Calculated properties

Crystal; Space group; Case; Theory; Remark; Result; experiment
RuCo4Ni2; Cm; -; DFT (LDA); -; magnetic moment per atom 0.91 μ_B/atom; -
ordered W₀.₃₇₅Mo₀.₆₂₅N; No. 8; (001) in-plane biaxial strain of -1%; DFT-r2SCAN; -; atomic volume 10.0 Å3/atom; -
Au₃In₂; No. 164; -; DFT-PBEsol; -; density of states N(E) averaged over approximately EF ± 0.2 eV 0.271 states/eV per atom; -
Pb₂HfTiO₆; No. 160; -; DFT-PBEsol; -; formation enthalpy -2.51 eV per atom; -
PtNiO2; R-3m; -; SCAN; not the ground state; magnetic moment per atom 0.27 μ_B/atom; -
Ti3Ni4; R-3; +1.12% shear strain between [11-20] and [1-100]; DFT-PBEsol; -; "density of states N(E) averaged over approximately EF ± 0.4 eV 0.895 states/eV per atom; energy difference ΔE with respect to the unstrained lattice 0.215 meV atom⁻¹; shearing stress 0.459 GPa"; -
MnFeTi₂O₆; No. 146; under 3 GPa; DFT-HSE06; -; largest on-site spin moment 3.922 μB; -
CdI2-type HfSe₂; -; -; GW (G₀W₀@PBE); -; calculated VBM–CBM gap 0.93 eV; band gap 1.13 eV (n-type)
ZnTa₂O₆; No. 12; under 10 GPa; CHGNet 0.3.0+D3(BJ) (machine-learned potential); -; atomic volume 11.4 Å3/atom; ZnTa2O6 (Pbcn) at ambient pressure: volume 11.32 Å³/atom (diffraction)
SrNi₅; No. 191; -; PET-OMat-S (machine-learned potential); -; formation enthalpy -0.02 eV per atom; -
ordered Sb₂Te₀.₇₅Se₂.₂₅; No. 6; ε_[010] = -0.5%, uniaxial; PBE+D3(BJ); -; calculated VBM–CBM gap 0.52 eV; -
Na₄CuPdF₈; No. 2; ε_biax = +1.6% in the (100) plane, all other strains zero; DFT-HSE06; -; calculated VBM–CBM gap 3.44 eV; -
Cu₂Co₃Ni₃; No. 99; -; EAM (force field); without LO-TO splitting; highest-frequency Γ mode without LO–TO splitting 310 cm⁻¹; -
TiWO₅; No. 51; -; DFT-PBE; -; formation enthalpy -2.38 eV per atom; -
Ru₂NiAl₃; No. 47; -; DFT-PBE; -; distance from Ru to its farthest first-shell neighbor 3.033 Å; -
B2 WMo; Pm-3m; -; DFT-PBEsol; -; "density of states N(E) averaged over approximately EF ± 0.2 eV 0.521 states/eV per atom; mean magnitude of the group velocity on the Fermi surface 6.400 10⁵ m/s; GH 145.0 GPa; Hill Young's modulus EH 375.0 GPa; elastic stiffness c11 526.0 GPa; elastic stiffness c12 190.6 GPa"; -
Pb2ZrSnO6; P4mm; -; DFT-r2SCAN; -; electron band mass 0.36 m0; -
Bi₂S₃; No. 166; -; GW (G₀W₀@PBE); -; calculated direct band gap 0.861 eV; Bi2S3 (Pnma): smallest direct gap 1.7 eV (electrodeposited film)
AlGa2Sb3S9; -; sheet; DFT-PBEsol; -; "mean nearest-neighbour (NN) spacing 2.498 Å; thickness between the outermost atoms 6.065 Å; unit cell dimension a 6.370 Å; first-shell ⟨d⟩ at the S site 2.619 Å"; -
NaLiTaNbO₆; No. 146; ε_biax = +3.6% in the (0001) plane, all other strains zero; DFT-PBE; doubtful; hole eff. mass (directional harmonic avg.) 2.624 m0; -
RuIr3Si8; C2/m; -; DFT-PBE; doubtful: it includes the strain energy of another functional's geometry; formation enthalpy -0.40 eV per atom; -
HfSiC2; R3m; +3% biaxial strain in the (0001) plane; DFT-PBEsol; -; calculated direct band gap 1.056 eV; -
Li₂TiMoO₆; No. 146; -; CHGNet 0.3.0 (machine-learned potential); -; minimum optical phonon frequency ω_min at the Γ point (imaginary modes negative) 142.0 cm⁻¹; -
Cs₂PbBrI₅; No. 107; -; MS2; -; density of states N(E) averaged over approximately EF ± 0.2 eV 0.207 states/eV per atom; -